First-principles data

* orthorhombic HfSiO₄ (space group Pmmm): GGA-PBEsol V/N 10.3 A^3/atom [experimental value: HfSiO4 (I41/amd): volume = 10.73 Å³/atom (diffraction)]
* trigonal Fe₂Ni₇ (space group P3̄1m): GGA-PBEsol V/N 10.6 A^3/atom
* cubic TiNi₄Au (space group F4̄3m): SCAN DOS within ~0.2 eV of E_F 0.615 states/eV per atom
* cubic NiCo₂ (space group Fd3̄m): BEEF-vdW formation energy 0.21 eV atom⁻¹
* monoclinic V₅S₈ (space group C2/m), under biaxial strain of +0.5% in the (100) plane: MACE-MPA-0 (machine-learned potential) E_strain 0.366 meV/atom, average in-plane stress (tensile positive) 0.694 GPa
* monoclinic Ni₃PtAu₂Cu₉ (space group Cm): PET-OMat-S (machine-learned potential) V/N 12.9 A^3/atom
* orthorhombic AgTeS₂ (space group Pmn2₁), under biaxial strain of -1% in the (010) plane: HSE V/N 24.6 A^3/atom
* rhombohedral Ge₆SnTe₈ (space group R3̄): rev-vdW-DF2 V/N 30.3 A^3/atom